DFT results

Task: estimate the r²SCAN result for Cu2MnTiS4 (Fmm2, no. 42).
Answer: volume 19 Å³/atom

Q: What does r²SCAN give for TiAlS3 (Pnma)?
A: The volume is 17 Å³/atom.

Q: What does r²SCAN give for SnCdTe2 (R3m)?
A: The volume is 40 Å³/atom.

Task: estimate the GFN1-xTB (tight binding) result for AlB3As4 (R3m, no. 160).
Answer: volume 15 Å³/atom

Q: What does r²SCAN+rVV10 give for TiW2 (P6_3/mmc, no. 194)?
A: The volume is 17 Å³/atom.

Task: estimate the MACE-MPA-0 (machine-learned potential) result for schneiderhöhnite (Fe4As5O13) (remark: not the ground state).
Answer: volume 15 Å³/atom
In experiments on it, the volume is 13.43 Å³/atom (diffraction).

Q: What does PET-OMat-S (machine-learned potential) give for B2 VRu (Pm-3m, no. 221)?
A: The volume is 14 Å³/atom.
In experiments on it, the volume is 13.50 Å³/atom (diffraction).

Q: What does SevenNet-0 (machine-learned potential) give for CuMnO2 (P-1) (-2% biaxial strain in the (001) plane)?
A: The volume is 12 Å³/atom.
As measured, unstrained CuMnO2 (C2/m) has a volume of 11.38 Å³/atom (diffraction).

Q: What does MACE-MPA-0 (machine-learned potential) give for Al4N2AsSb (P3m1, no. 156) (at 10 GPa)?
A: The volume is 15 Å³/atom.

Task: estimate the HSE result for Zr4Rh4SbAs3 (P-43m, no. 215) (-1.5% uniaxial strain along [001]).
Answer: volume 19 Å³/atom

Task: estimate the SevenNet-0+D3(BJ) (machine-learned potential) result for MgHg2Pb2Te5 (Imm2, no. 44).
Answer: volume 39 Å³/atom

Task: estimate the rMS-RPBEl result for Pd4Ag2ZnCd (P4/mmm, no. 123).
Answer: volume 16 Å³/atom

Q: What does GGA-PBEsol give for Hf2MnSe4 (C2/m, no. 12)?
A: The volume is 20 Å³/atom.

Task: estimate the GGA-PBEsol result for Mn4NiGa5 (P4/mmm, no. 123).
Answer: volume 13 Å³/atom

Q: What does r²SCAN give for Sb4Te3 (R-3m) (-4.5% uniaxial strain along [11-20])?
A: The volume is 33 Å³/atom.

Q: What does r²SCAN give for Ca3SnHf2O9 (P4/mmm, no. 123) (at 1.5 GPa)?
A: The volume is 13 Å³/atom.

Q: What does optPBE-vdW give for AgCu4CoSn2 (Pmm2, no. 25)?
A: The volume is 15 Å³/atom.

Task: estimate the optB88-vdW result for simple cubic phosphorus.
Answer: volume 15 Å³/atom
When P (Cmce) is measured, the volume is 19.03 Å³/atom (293 K, diffraction).

Task: estimate the GGA-PBEsol result for Ba2FePbO6 (Fm-3m, no. 225) (at 12 GPa) (remark: not the ground state).
Answer: volume 13 Å³/atom

Q: What does GGA-PBEsol give for Pt3Te2 (R32)?
A: The volume is 21 Å³/atom.

Q: What does r²SCAN give for Pb2LaTaO6 (C2/m, no. 12)?
A: The volume is 16 Å³/atom.

Q: What does MACE-MPA-0 (machine-learned potential) give for MgV5O12 (C2, no. 5)?
A: The volume is 14 Å³/atom.

Task: estimate the MACE-MPA-0 (machine-learned potential) result for NbV3Mo2Si2 (Pmm2) (+0.5% uniaxial strain along [010]).
Answer: volume 14 Å³/atom

Q: What does PET-MAD-S 1.6 (machine-learned potential) give for ZrInSn (Cmcm, no. 63)?
A: The volume is 23 Å³/atom.

Task: estimate the PET-MAD-S 1.6+D3(BJ) (machine-learned potential) result for carbon diselenide (P4_2/mnm, no. 136) (at 1 GPa) (remark: doubtful: it relaxed to a cell whose proportions differ from the given one's by over 8%).
Answer: volume 27 Å³/atom

Q: What does HSE give for Nb7Cr (I4/mmm, no. 139)?
A: The volume is 17 Å³/atom.

Q: What does GGA-PBEsol give for CoAgNi5 (R3m, no. 160)?
A: The volume is 11 Å³/atom.

Q: What does r²SCAN give for Ta3WB3 (R3m, no. 160) (at 12 GPa)?
A: The volume is 12 Å³/atom.

Task: estimate the r²SCAN result for Hf2RhHg3 (P4mm, no. 99).
Answer: volume 20 Å³/atom

Q: What does r²SCAN give for Pt5Ni2Si2Ge2 (P3m1)?
A: The volume is 15 Å³/atom.

Task: estimate the GGA-PBEsol result for Au3InSn3 (R-3).
Answer: volume 24 Å³/atom

Q: What does r²SCAN give for La3Li3Bi4 (I-43d, no. 220)?
A: The volume is 27 Å³/atom.